r²SCAN run on huanzalaite (magnesium tungstate), biaxially strained by +1.6% in the (001) plane finished: unit-cell edge length a = 4.760 Å, b-axis length = 5.777 Å, lattice parameter c = 4.871 Å, mass per unit volume = 6.747 g cm⁻³, mean NN distance = 1.875 Å, shortest Mg–neighbor distance in the first coordination shell = 2.074 Å [experimental value: MgWO4 (P2/c): a = 4.689, b = 5.675, c = 4.929 Å (on the paper's own axes); unstrained MgWO4 (P2/c): density = 6.89 g/cm³]
r²SCAN run on TlPbGaF6 (P3, trigonal) finished: static εr = 21
DFT-LDA run on ordered Ba0.25Ca0.75O (P4/mmm, tetragonal) finished: hole effective mass (harmonic mean over directions) = 0.715 m_e, VRH shear modulus G = 60.56 GPa, Young's modulus (Voigt–Reuss–Hill average) = 152.7 GPa, stiffness matrix element C11 = 187.7 GPa, stiffness matrix element C12 = 76.93 GPa
HSE run on ordered Hg0.25Zn0.75S0.25Te0.75 (P3m1, trigonal) finished: computed bandgap = 0.5 eV
HSE run on Rh2PdZn3 (P4/mmm, tetragonal) finished: atomic volume = 14 Å^3/atom
PET-OMat-S (machine-learned potential) run on TiWCN (I41md, tetragonal) finished: stiffness matrix element C44 = 93.76 GPa, Poisson's ratio from the Hill-averaged bulk and shear moduli = 0.291, polycrystalline longitudinal sound velocity = 6.620 km s⁻¹, transverse elastic wave velocity in the polycrystal = 3.594 km s⁻¹, Debye temperature from elastic wave velocities = 550.2 K
r²SCAN+D3(BJ)-ATM run on Zn2CdTe3 (Cmc21, orthorhombic) finished: minimum optical phonon frequency ω_min at the Γ point (imaginary modes negative) = 35.41 cm-1, direction-averaged optical dielectric constant = 7.560, isotropically averaged refractive index n(λ → ∞) = 2.749
GGA-PBEsol run on InTiAl2Sb4 (I-4) (remark: without LO-TO splitting) finished: highest Γ-point phonon frequency = 299 cm-1
optB88-vdW run on Lu2SiSe (P4/mmm) (remark: doubtful: it includes the strain energy of another functional's geometry) finished: formation energy from the elements = -1.3 eV per atom
HSE run on RbK4AuP2 (R-3m, rhombohedral) (remark: without LO-TO splitting) finished: highest Γ-point phonon frequency = 307 cm-1
r²SCAN run on GaAl5P5As (Cm, monoclinic), under 2 GPa finished: minimum optical phonon frequency ω_min at the Γ point (imaginary modes negative) = 86.77 cm-1, direction-averaged optical dielectric constant = 7.775, isotropically averaged refractive index n(λ → ∞) = 2.788
GGA-PBEsol run on Sn7Si3C4 (R3m) finished: formation energy from the elements = 0.6 eV per atom
PET-MAD-S 1.6 (machine-learned potential) run on ordered CdS0.6Te0.4 (I-4m2, tetragonal) finished: atomic volume = 29 Å^3/atom
AM05 run on CrCo2 (Immm, orthorhombic) finished: DOS near EF (about ±0.2 eV) = 1.363 states/eV per atom, mean Fermi velocity ⟨vF⟩ = 2.625 10⁵ m/s, spin polarization near the Fermi level = -26.95 %, highest spin moment of any atom = 0.584 μB
HSE run on Rb2ZnSe2 (Ibam, orthorhombic) finished: atomic volume = 33 Å^3/atom
PET-OMat-S+D3(BJ) (machine-learned potential) run on Ti3PtS4Se2Te2 (P1, triclinic) finished: formation energy from the elements = -1.0 eV per atom
GGA-PBEsol run on LaNiBN (P4/nmm) finished: bulk elastic modulus = 167 GPa
r²SCAN run on YIn3O6 (R3, rhombohedral) finished: unit-cell edge length a = 5.572 Å, lattice parameter c = 14.73 Å, mass per unit volume = 6.659 g cm⁻³, mean NN distance = 2.143 Å
r²SCAN run on anti-ThCr2Si2-type Gd2BiO2, biaxially strained by -1% in the (001) plane (remark: without LO-TO splitting) finished: highest Γ-point phonon frequency = 521 cm-1
optB88-vdW run on Cu3Ag3O2 (P1) finished: formation energy from the elements = -0.2 eV per atom
r²SCAN+D3(BJ) run on ordered Ba0.5Ca0.5HOAt (Cm, monoclinic) finished: direction-averaged optical dielectric constant = 3.598, isotropically averaged refractive index n(λ → ∞) = 1.897
HSE run on Al4N3P (P3m1, trigonal) finished: bulk elastic modulus = 160 GPa
vdW-DF2 run on H2InBr5 (P1) finished: formation energy from the elements = -0.6 eV per atom
GGA-PBEsol run on Ge5SSe2Te2 (R3m) finished: minimum optical phonon frequency ω_min at the Γ point (imaginary modes negative) = 42.31 cm-1